First-principles data

Formula  Symmetry  lab value  Theory  Remark  Result
orthorhombic MgGaON  #29  -  HSE  -  calculated least direct gap 3.44 eV; density 4.39 g/cm³; energy above competing phases 121 meV/atom
GeTe  P213  -  HSE  -  calculated least direct gap 1.12 eV
YFeO3  R3c  YFeO3 (Pnma): band gap 2.58 eV, band gap 2.6 eV (n-type electrode); YFeO3 (perovskite, Pnma): density 5.667 g/cm³ (from unit-cell volume)  r²SCANh  -  calculated least direct gap 3.46 eV; calculated band gap with spin-orbit coupling 3.41 eV; density 5.54 g/cm³; energy above competing phases 49 meV/atom
orthorhombic RbBiO3  #63  -  HSE  -  calculated least direct gap 2.01 eV; density 7.05 g/cm³; energy above competing phases 61 meV/atom
SiAs4S4  I-4  -  r²SCAN+rVV10  -  calculated least direct gap 1.76 eV
DyInI3Cl  P21/c  -  HSE  4f levels left out  calculated least direct gap 3.50 eV; calculated band gap with spin-orbit coupling 3.30 eV
tetragonal IrZnIn2  #136  -  HSE  -  calculated least direct gap 0.79 eV
triclinic CuIn4Se6  #1  -  HSE  -  calculated least direct gap 1.66 eV; calculated band gap with spin-orbit coupling 1.59 eV
tetragonal ordered In0.5Al0.5P  #122  In0.5Al0.5P (alloy, F-43m): smallest direct gap 2.69 eV (film, 5 K)  r²SCAN+rVV10  -  calculated least direct gap 1.93 eV
triclinic GeTe2S8O18F6  #2  -  HSE06+D3  -  calculated least direct gap 2.15 eV; density 2.88 g/cm³
monoclinic OsIrGeP3  #6  -  HSE  -  calculated least direct gap 1.00 eV; density 10.04 g/cm³; energy above competing phases 63 meV/atom
tetragonal MgS  #136  -  HSE  -  calculated least direct gap 4.51 eV
rhombohedral Li3Pb2Lu3Te8  #166  -  HSE  -  calculated least direct gap 1.77 eV
tetragonal ordered BaMg0.5Cd1.5As2  #115  -  HSE06+D3  -  calculated least direct gap 0.48 eV; calculated band gap with spin-orbit coupling 0.45 eV; density 6.29 g/cm³; energy above competing phases 38 meV/atom
hexagonal YAgO2  #194  -  HSE  -  calculated least direct gap 4.35 eV
orthorhombic Cs2In2O3  #30  -  HSE  -  calculated least direct gap 2.44 eV
triclinic Cd2Sn5O9Te2  #1  -  HSE  -  calculated least direct gap 1.72 eV
trigonal Na2ThAs2  #164  -  r²SCAN+rVV10  -  calculated least direct gap 1.85 eV
tetragonal CuMnCrO4  #91  -  r²SCAN+U  -  calculated least direct gap 0.24 eV
tetragonal Sn2IrO6  #136  -  HSE  -  calculated least direct gap 1.72 eV
monoclinic BaCaTaN3  #9  -  r²SCANh  -  calculated least direct gap 3.45 eV; density 5.90 g/cm³; energy above competing phases 34 meV/atom
orthorhombic Cs4In2BiSb3  #63  -  HSE  -  calculated least direct gap 1.10 eV; calculated band gap with spin-orbit coupling 1.07 eV
triclinic HgTi2O5  #2  -  r²SCANh  -  calculated least direct gap 4.40 eV; calculated band gap with spin-orbit coupling 4.34 eV; density 4.08 g/cm³; energy above competing phases 72 meV/atom
trigonal Ti2WO6  #162  -  r²SCAN+U  -  calculated least direct gap 0.43 eV
Ga2Te5  I4/m  density 5.85 g/cm³ (tetragonal, single crystal, directly measured density); Ga2Te5 (I4/m): smallest direct gap 1.36 eV (film, optical absorption corrected for scattering)  HSE06+D3  -  calculated least direct gap 1.28 eV; calculated band gap with spin-orbit coupling 1.24 eV; density 6.38 g/cm³; energy above competing phases -14 meV/atom
CsNbO2F2  I4/mcm  -  r²SCAN  -  calculated least direct gap 3.15 eV
triclinic NaMoO3  #2  -  HSE  -  calculated least direct gap 1.87 eV
tetragonal MgHfN2  #141  -  HSE  -  calculated least direct gap 1.78 eV; calculated band gap with spin-orbit coupling 1.72 eV
monoclinic ordered AgGaTe1.5Se0.5  #5  -  HSE  -  calculated least direct gap 1.26 eV
Ca4MgAl10C10  P3m1  -  HSE  -  calculated least direct gap 2.23 eV
orthorhombic ordered Ga0.2Al0.8P  #44  -  HSE  -  calculated least direct gap 2.31 eV; calculated band gap with spin-orbit coupling 2.25 eV; density 2.69 g/cm³; energy above competing phases 2 meV/atom
monoclinic C8H10BN  #4  -  HSE  -  calculated least direct gap 2.14 eV